Calculated properties

| crystal | space group | case | functional | remark | computed smallest direct gap [eV] | experiment |
|---|---|---|---|---|---|---|
| HgCd4S4Se | Imm2 | (010) surface, t_film = 6.3 Å | HISS | - | 2.470 | - |
| CdTe | Pnma | (001) surface, 15.3 Å film | HSE06 hybrid DFT | - | 1.912 | bulk CdTe (F-43m): band gap 1.47 eV (direct) |
| Sr3Si2As4 | C2/c | (001) surface, t_film = 6.2 Å | DFT (PBEsol) | doubtful: this method may have relaxed the cell to another structure than the given one | 0.819 | - |
| ordered Cs0.5Li0.5Cl | P4/nmm | - | PBEsol+D3 | - | 5.157 | - |
| Pb6MgS7 | C2/m | (100) surface, t_film = 12.9 Å | HSEsol | - | 1.962 | - |
| AISe (AgInSe2) | R3m | (11-20) surface, t_film = 6.5 Å | HSE06 hybrid DFT | - | 1.556 | bulk AgInSe2 (I-42d): band gap 1.2 eV (polycrystal, 295 K, optical transmittance) |
| Al4P2AsSb | P3m1 | (11-20) surface, t_film = 6.0 Å | HSE06 hybrid DFT | - | 1.353 | - |
| NaPSe3 | C2/m | (010) surface, t_film = 15.3 Å | HSE06 hybrid DFT | - | 2.270 | - |
| Ca2RaAs2 | P-3m1 | (11-20) surface, t_film = 9.7 Å | SCAN | - | 1.345 | - |
| ScHfTaO6 | P42nm | (100) surface, 9.6 Å film | HSEsol | - | 5.262 | - |
| lead hafnium oxide (PbHfO3) | R-3 | (11-20) surface, t_film = 8.5 Å | rev-vdW-DF2 | - | 3.277 | bulk PbHfO3 (perovskite, Pbam): band gap 3.4 eV (optical measurement) |
| Al2InNAs2 | Cm | (010) surface, t_film = 3.7 Å | DFT (PBEsol) | - | 1.835 | - |
| RbCsSb2S4 | C2 | (100) surface, t_film = 7.9 Å | HSEsol | - | 2.760 | - |
| paratellurite (tellurium(IV) oxide) | - | (101) surface, t_film = 4.1 Å | WC | - | 2.035 | bulk TeO2 (alpha-TeO2 (paratellurite), P41212): smallest direct gap 3.79 eV (powder, diffuse reflectance spectroscopy) |
| ScCuSe2 | C2/m | (001) surface, 11.7 Å film | BEEF-vdW | - | 0.913 | - |
| Pb2Ti3O8 | C2/m | (110) surface, 10.6 Å film | HISS | - | 4.701 | - |
| Sn4CdSe5 | I4/m | - | HSE06 hybrid DFT | - | 0.528 | - |
| AlAsO4 | P21 | (100) surface, 8.9 Å film | HSE06 hybrid DFT | doubtful: a missing or small moment may come from starting with too little spin, or none | 0.215 | - |
| SnTiHfS6 | R3 | 2D sheet, 2 monolayers | HSE06+D3(BJ) | doubtful: the cells may differ in a second way, such as a distortion that only some of them made, so their differences needn't come from the stated change | 1.803 | - |
| Zn3Hg2S4Se | I-4m2 | (100) surface, t_film = 7.9 Å | DFT-LDA | - | 1.433 | - |
| SrBaSeTe | R3m | (11-20) surface, t_film = 11.6 Å | HSEsol | - | 2.203 | - |
| GaSiO3 | P-31m | (11-20) surface, 4.7 Å film | WC | doubtful: the cells may differ in a second way, such as a distortion that only some of them made, so their differences needn't come from the stated change | 3.334 | - |
| GaAlBAs3 | Imm2 | - | HSE06 hybrid DFT | - | 1.403 | - |
| AuKCl2 | C2/m | (010) surface, t_film = 14.8 Å | HISS | - | 5.550 | - |
| ScSeS | C2/m | (001) surface, 15.1 Å film | HSE06 hybrid DFT | - | 2.042 | - |
| ordered Rb0.5Li0.5Br | Immm | (100) surface, t_film = 4.3 Å | HSE06 hybrid DFT | - | 5.485 | - |
| ordered HgS0.5Se0.5 | I-42d | (110) surface, t_film = 6.4 Å | PBEsol+D3(BJ) | - | 0.761 | - |
| Na2FrP | Pmmn | (100) surface, t_film = 5.0 Å | r²SCAN+D4 | - | 0.590 | - |
| copper germanium sulphide (Cu2GeS3) | Imm2 | (100) surface, t_film = 5.6 Å | HSE06 hybrid DFT | - | 0.701 | bulk Cu2GeS3 (Cc): band gap 1.59 eV (exciton photoluminescence) |
| InGaTe3 | Cc | (010) surface, 19.2 Å film | HSE06 hybrid DFT | - | 1.671 | - |
| LiVF6 | C2/m | (010) surface, 10.8 Å film | HSE06 hybrid DFT | - | 4.618 | - |
| MgPb2SnSe4 | C2/m | - | r²SCAN+rVV10 | - | 0.760 | - |